At the DFT-PBEsol level, TiNi2 in No. 63 (+2% uniaxial deformation along [010]) shows a volume of 12.0 Å³ per atom. According to GW (G0W0 from HSE06), ordered Ga0.6Al0.4As0.2Sb0.8 in No. 44 has a calculated band gap of 1.18 eV. At the DFT-HSE06 level, GdGaAl3 in No. 107 shows an energy of formation of -0.36 eV per atom. According to sX-LDA, 1T-HfSe2 in No. 164 has a calculated smallest direct gap of 1.779 eV. As measured, it has a smallest direct gap of 2.02 eV (1T, reflectivity). According to r2SCAN50, Cs2NaRhF6 in No. 225 ((001) plane strained biaxially by +3%) has a calculated smallest direct gap of 8.830 eV. At the DFT-r2SCAN level, Ruddlesden-Popper Sr2TiO4 (sheared by +1.5% between the [100] and [001] axes) (remark: without LO-TO splitting) shows a top optical phonon of 565 cm⁻¹. In the lab, unstrained Sr2TiO4 (I4/mmm) shows a highest zone-centre phonon of 578 cm⁻¹ (powder, Raman). According to r2SCAN+rVV10, CaIr3B in No. 221 has a density of states within about 0.2 eV of the Fermi level of 0.364 states/eV per atom. At the DFT-PBEsol level, Nb3Ir in No. 223 shows an energy of formation of -0.43 eV per atom. According to DFT-r2SCAN, orthorhombic LaTaO4 has a static permittivity of 47.1. In the lab, LaTaO4 (monoclinic P21/c) shows a static permittivity of 21.2 (ceramic, 300 K, infrared reflectivity fit). According to r2SCAN+rVV10, Ti3CuAl2 in No. 10 has a density of states within about 0.2 eV of the Fermi level of 0.966 states/eV per atom. At the MACE-MPA-0 (machine-learned potential) level, YZnSbO in R-3m (remark: without LO-TO splitting) shows a top optical phonon of 348 cm⁻¹. According to r2SCAN+SOC, V2Sn in No. 139 ((100) plane strained biaxially by -1%) has a volume of 15.5 Å³ per atom.